- rhombohedral lithium bismuthate [R-3c], -2% biaxial strain parallel to (0001): PBEsol E(ε) − E(0) 6.936 meV atom⁻¹, mean biaxial stress (tension positive) -4.439 GPa
- MoW<sub>3</sub>S<sub>8</sub>, two-dimensional structure, -1% in-plane uniaxial strain perpendicular to the shortest lattice vector: PBE ionization potential 5.6 eV
- cubic perovskite potassium tin iodide: PET-MAD-S 1.6 (machine-learned potential) lowest q = 0 optical phonon frequency ν<sub>opt</sub> (minus sign if imaginary) -47.83 cm-1
- CuCo2S4 [Fd-3m]: PET-OMat-S (machine-learned potential) V/N 15 A^3/atom [measured: volume 15.14 Å³/atom (diffraction)]
- orthorhombic Ti<sub>2</sub>PbCaO<sub>6</sub> [Pmm2]: PBE (remark: doubtful) electron effective mass 0.98 m0
- PdCrO2 [C2/m], +3% uniaxial strain along [010]: WC net magnetization 0.0 μB per atom
- hexagonal MoSeTe [P-6m2]: r2SCAN+D3(BJ) (remark: without LO-TO splitting) ω<sub>max</sub>(Γ) 342 cm-1
- 1T-SnSe2 [P-3m1], -1.5% uniaxial strain along [1-100]: PET-OMat-S+D3(BJ) (machine-learned potential) lowest q = 0 optical phonon frequency ν<sub>opt</sub> (minus sign if imaginary) 119.1 cm-1
- ordered CdTe0.25S0.25Se0.5 [P3m1, No. 156], -3% (0001) biaxial strain: PET-MAD-S 1.6 (machine-learned potential) E(ε) − E(0) 13.19 meV atom⁻¹, mean biaxial stress (tension positive) -2.448 GPa
- tetragonal YScN<sub>2</sub> [P4/mmm]: PW91 (remark: doubtful: the gap is so narrow that the bands may be crossed or inverted) calculated lowest direct bandgap 0.035 eV
- monoclinic Al<sub>2</sub>InScN<sub>4</sub> [P2/m], +3.6% shear deformation between [001] and [010]: PBEsol E(ε) − E(0) 6.952 meV atom⁻¹, tangential stress 6.128 GPa
- cadmium telluride: PBE V/N 36 A^3/atom [measured: volume 34.01 Å³/atom (diffraction)]
- Pt2Ni3Ge2Si3 [P3m1], at 12 GPa: r²SCAN a-axis length 3.563 Å, unit-cell edge length c 12.77 Å, ρ 9.411 g/cc, ⟨d<sub>NN</sub>⟩ 2.344 Å, shortest center-to-vertex distance in the Si coordination polyhedron 2.308 Å, distance from silicon to the furthest atom in its first coordination sphere 2.589 Å
- ScCo3C [Pm-3m]: PBEsol ρ 7.297 g/cc, ⟨d<sub>NN</sub>⟩ 2.036 Å, a-axis length 3.761 Å, average nearest-neighbor distance at the 12-coordinate Sc site 2.659 Å
- trigonal Sn<sub>4</sub>GeS<sub>5</sub>Se<sub>5</sub> [P3m1], -1.5% biaxial strain parallel to (0001): PBE+D3(BJ) a-axis length 3.649 Å, unit-cell edge length c 29.79 Å, ρ 5.329 g/cc, ⟨d<sub>NN</sub>⟩ 2.600 Å, shortest center-to-vertex distance in the S coordination polyhedron 2.498 Å, distance from sulfur to the furthest atom in its first coordination sphere 2.582 Å
- trigonal InAl<sub>5</sub>Sb<sub>6</sub> [P31m], +2% biaxial strain parallel to (0001): LDA (remark: doubtful) static relative permittivity 14
- rhombohedral Al<sub>2</sub>GaInO<sub>6</sub> [R3], under uniaxial strain of -1% in the [0001] direction: PET-OMAD-S (machine-learned potential) V/N 10 A^3/atom
- TiSnS2Se2, sheet, +1.5% biaxial strain in its plane: PBE workfunction 6.0 eV
- trigonal Bi<sub>2</sub>TeSe [P3m1], +1% biaxial strain parallel to (0001): PBE+D3(BJ) E(ε) − E(0) 1.372 meV atom⁻¹, mean biaxial stress (tension positive) 0.691 GPa
- trigonal GaInN<sub>2</sub> [P3m1], +0.5% biaxial strain parallel to (10-10): PBE (remark: without LO-TO splitting) ω<sub>max</sub>(Γ) 613 cm-1
- MnFe [Pm-3m]: WC net magnetization 1.5 μB per atom
- LaAu3Al7 [R-3c]: MACE-MPA-0 (machine-learned potential) (remark: without LO-TO splitting) ω<sub>max</sub>(Γ) 327 cm-1
- rhombohedral Cd<sub>5</sub>S<sub>2</sub>SeTe<sub>2</sub> [R3m], +2% biaxial strain parallel to (0001): r²SCAN calculated electronic band gap 0.5 eV
- orthorhombic tin dioxide [C222<sub>1</sub>]: PBE (remark: doubtful) orientationally averaged effective hole mass (harmonic average) 6.675 m0